Computed values

formula & symmetry & theory & volume by a learned potential, on a structure that it relaxed and DFT didn't [Å³ per atom] & formation energy by a learned potential, on a structure that it relaxed and DFT didn't [eV per atom] & energy above rivals by a learned potential, on a structure that it relaxed and DFT didn't [meV per atom] & lab value \\
\hline
CoSi$_4$ & R$\bar{3}$m, no. 166 & a learned potential, on a structure that the potential relaxed and DFT didn't & 14.09 & -0.037 & 199 & - \\
ZrN & Fm-3m & a learned potential, on a structure that the potential relaxed and DFT didn't & 11.84 & -1.910 & -101 & volume 11.99 Å³/atom (diffraction), formation enthalpy -365.3 kJ/mol (fcc metal lattice, 298 K) \\
Sc$_6$Ir$_{16}$Si$_7$ & Fm$\bar{3}$m, no. 225 & a learned potential, on a structure that the potential relaxed and DFT didn't & 14.79 & -0.806 & 78 & - \\
Na$_2$Hf$_{15}$N$_{18}$ & C2/m, no. 12 & a learned potential, on a structure that the potential relaxed and DFT didn't & 12.49 & -1.696 & 82 & - \\
CdSe$_3$I$_2$ & P$\bar{1}$, no. 2 & a learned potential, on a structure that the potential relaxed and DFT didn't & 33.23 & -0.317 & 36 & - \\
BeSi4O9 & P-1 & a learned potential, on a structure that the potential relaxed and DFT didn't & 13.01 & -3.152 & 34 & - \\
Rb3Mg2As2 & R-3m & a learned potential, on a structure that the potential relaxed and DFT didn't & 37.79 & -0.541 & 148 & - \\
ScPt$_5$Al & P4/mmm, no. 123 & a learned potential, on a structure that the potential relaxed and DFT didn't & 15.67 & -0.871 & 115 & - \\